Simulation summary

[MACE-MPA-0+D3(BJ) (machine-learned potential)] low cristobalite (SiO2): volume = 14 Å³ per atom; vs experimental value: volume = 14.36 Å³/atom (301 K, diffraction)
[PBEsol] diamond-cubic Ge [Fd-3m]: volume = 23 Å³ per atom; vs experimental value: volume = 22.63 Å³/atom (diffraction)
[PBE+D3(BJ)] Ga2TeSe [R3m, No. 160]: volume = 27 Å³ per atom
[MACE-MPA-0 (machine-learned potential)] beta′-MgAg, pressurized to 4 GPa: volume = 17 Å³ per atom; vs experimental value: MgAg (Pm-3m) at ambient pressure: volume = 17.64 Å³/atom (diffraction)